{"compound": "rutile O₂Sn", "system": "biaxial ε∥ = -1.2%, (110) plane", "experiment": "unstrained O2Sn (P42/mnm): volume = 11.92 Å³/atom (diffraction)", "method": "PET-MAD-S 1.6 (machine-learned potential)", "mean atomic volume [Å3/atom]": 12}
{"compound": "anti-K2NiF4-type Ca₄OSb₂", "system": "with the lattice vectors of Ca₄Bi₂O", "method": "PET-OMAD-S (machine-learned potential)", "elastic tensor component C44 [GPa]": 28.72, "Poisson's ratio (Voigt–Reuss–Hill average)": 0.209, "isotropic aggregate VP [km/s]": 4.729, "vt (polycrystal) [km/s]": 2.869, "Debye temperature derived from elastic moduli [K]": 319.9}
{"compound": "AsCdClSi", "space_group": "P3m1", "method": "LDA", "enthalpy of formation [eV per atom]": 0.0}
{"compound": "AsGaP₂S₆", "space_group": "P2₁", "method": "LDA", "calculated lowest direct bandgap [eV]": 0.861}